Computed values

PBE predicts that CuPt-ordered GaSb₀.₅As₀.₅ has a density of 5.195 g/cm³, a mean distance to the nearest neighbour of 2.542 Å, a lattice constant a of 4.235 Å, a lattice constant c of 20.75 Å and a mean distance from the Sb site to its 4 nearest neighbours of 2.645 Å. r2SCAN gives MgLu2TiO6 [P4/mmm] a density of 7.781 g/cm³, a mean distance to the nearest neighbour of 2.018 Å, a lattice constant a of 3.782 Å, a lattice constant c of 7.732 Å and a mean distance from the Lu site to its 12 nearest neighbours of 2.705 Å. PBE+D3(BJ) predicts that trigonal Cd₃S₂Se [No. 164] has a density of 6.369 g/cm³, a mean distance to the nearest neighbour of 2.741 Å, a lattice constant a of 3.894 Å, a lattice constant c of 9.536 Å and a mean distance from the Cd site to its 2 nearest neighbours of 2.730 Å. PBE gives cubic LiInIr₄O₈ [No. 216] (-2% biaxial strain in the (001) plane) a density of 9.743 g/cm³, a mean distance to the nearest neighbour of 2.090 Å, a shortest distance from Li to its first shell of neighbours of 2.150 Å, a longest distance from Li to its first shell of neighbours of 2.150 Å and a strain normal to the (001) plane of 2.405 %. PBE predicts that cubic Cu₂NiIn [No. 216] has a density of 8.957 g/cm³, a mean distance to the nearest neighbour of 2.626 Å, a lattice constant a of 6.063 Å and a mean distance from the In site to its 8 nearest neighbours of 2.626 Å. r2SCAN predicts that cubic WS₃ (tungsten trisulfide) [No. 221] has a density of 4.591 g/cm³, a mean distance to the nearest neighbour of 2.331 Å, a lattice constant a of 4.661 Å and a mean distance from the S site to its 2 nearest neighbours of 2.331 Å. PBE gives rhombohedral TiCoAl₂ [No. 160] a density of 4.471 g/cm³, a mean distance to the nearest neighbour of 2.560 Å, a lattice constant a of 2.872 Å, a lattice constant c of 25.07 Å and a mean distance from the Co site to its 12 nearest neighbours of 2.674 Å. PBEsol predicts that orthorhombic MnPdCo₂Ni₄ [No. 25] has a density of 9.626 g/cm³, a mean distance to the nearest neighbour of 2.467 Å, a lattice constant a of 3.518 Å, a lattice constant b of 3.542 Å, a lattice constant c of 7.116 Å and a mean distance from the Pd site to its 12 nearest neighbours of 2.530 Å. rev-vdW-DF2 predicts that trigonal NbReS₂Se₂ [No. 156] has a density of 7.073 g/cm³, a mean distance to the nearest neighbour of 2.478 Å, a lattice constant a of 3.346 Å, a lattice constant c of 12.14 Å and a mean distance from the Nb site to its 6 nearest neighbours of 2.531 Å. rVV10 predicts that WHfS2Te2 [P3m1] has a density of 7.809 g/cm³, a mean distance to the nearest neighbour of 2.628 Å, a lattice constant a of 3.536 Å, a lattice constant c of 13.38 Å and a mean distance from the Hf site to its 6 nearest neighbours of 2.732 Å. PBEsol gives orthorhombic ZnZrN₂ [No. 46] a density of 4.358 g/cm³, a mean distance to the nearest neighbour of 1.963 Å, a lattice constant a of 5.970 Å, a lattice constant b of 8.067 Å, a lattice constant c of 5.843 Å and a mean distance from the Zn site to its 3 nearest neighbours of 1.987 Å. r2SCAN predicts that orthorhombic TaHf₇Si₈ [No. 47] has a density of 9.949 g/cm³, a mean distance to the nearest neighbour of 2.677 Å, a lattice constant a of 3.823 Å, a lattice constant b of 7.525 Å, a lattice constant c of 9.601 Å and a mean distance from the Ta site to its 12 nearest neighbours of 2.897 Å. PBE gives orthorhombic TiYAl₂O₆ [No. 44] a density of 4.754 g/cm³, a mean distance to the nearest neighbour of 1.934 Å, a lattice constant a of 5.268 Å, a lattice constant b of 7.444 Å, a lattice constant c of 5.108 Å and a mean distance from the Ti site to its 12 nearest neighbours of 2.616 Å. PBEsol predicts that B2 RuTi [No. 221] has a density of 8.763 g/cm³, a mean distance to the nearest neighbour of 2.637 Å, a lattice constant a of 3.045 Å and a mean distance from the Ti site to its 8 nearest neighbours of 2.637 Å. In the lab, it shows a = 3.067 Å (diffraction). PBE gives trigonal GaAl₃As₂N₆ [No. 156] a density of 4.121 g/cm³, a mean distance to the nearest neighbour of 1.930 Å, a lattice constant a of 3.162 Å, a lattice constant c of 17.90 Å and a mean distance from the As site to its first shell of neighbours of 2.061 Å. PBEsol predicts that cubic KCaZrBiO₆ [No. 216] has a density of 5.607 g/cm³, a mean distance to the nearest neighbour of 2.230 Å, a lattice constant a of 8.258 Å and a mean distance from the Bi site to its 6 nearest neighbours of 2.073 Å. PBE predicts that trigonal Co₂NiGe₆ [No. 164] has a density of 7.345 g/cm³, a mean distance to the nearest neighbour of 2.445 Å, a lattice constant a of 4.015 Å, a lattice constant c of 9.917 Å and a mean distance from the Ge site to its first shell of neighbours of 2.591 Å. LDA gives tetragonal ZrNbN₂ [No. 123] a density of 8.034 g/cm³, a mean distance to the nearest neighbour of 2.221 Å, a lattice constant a of 3.142 Å, a lattice constant c of 4.441 Å and a shortest distance from Nb to another atom of 2.221 Å. PBE predicts that cubic PbSiO₃ (lead metasilicate) [No. 221] has a density of 8.941 g/cm³, a mean distance to the nearest neighbour of 2.029 Å, a lattice constant a of 3.747 Å and a mean distance from the Si site to its 6 nearest neighbours of 1.874 Å. Measurements on PbSiO3 (phase not stated) find a density of 6.49 g/cm³ (298 K). rev-vdW-DF2 predicts that orthorhombic PbO (lead(II) oxide) [No. 31] has a density of 9.720 g/cm³, a mean distance to the nearest neighbour of 2.250 Å, a lattice constant a of 3.528 Å, a lattice constant b of 6.054 Å and a mean distance from the Pb site to its 3 nearest neighbours of 2.358 Å. Measurements on PbO (α, P4/nmm) find a density of 9.13 g/cm³. PBE predicts that Ge5S4Se [Immm] has a density of 4.598 g/cm³, a mean distance to the nearest neighbour of 2.716 Å, a lattice constant a of 3.874 Å, a lattice constant b of 5.487 Å, a lattice constant c of 19.38 Å and a mean distance from the Ge site to its 6 nearest neighbours of 2.742 Å. PBE predicts that orthorhombic FeCoB₂ [No. 31] has a density of 7.200 g/cm³ and a mean distance to the nearest neighbour of 1.959 Å. PBE predicts that rhombohedral YTiO₃ [No. 167] has a density of 5.235 g/cm³, a mean distance to the nearest neighbour of 2.064 Å, a lattice constant a of 5.580 Å, a lattice constant c of 13.04 Å and a mean distance from the Ti site to its 6 nearest neighbours of 2.024 Å. PBEsol gives AuInCr4Se8 [F-43m] a density of 6.387 g/cm³, a mean distance to the nearest neighbour of 2.510 Å, a lattice constant a of 10.62 Å and a mean distance from the Se site to its 4 nearest neighbours of 2.525 Å.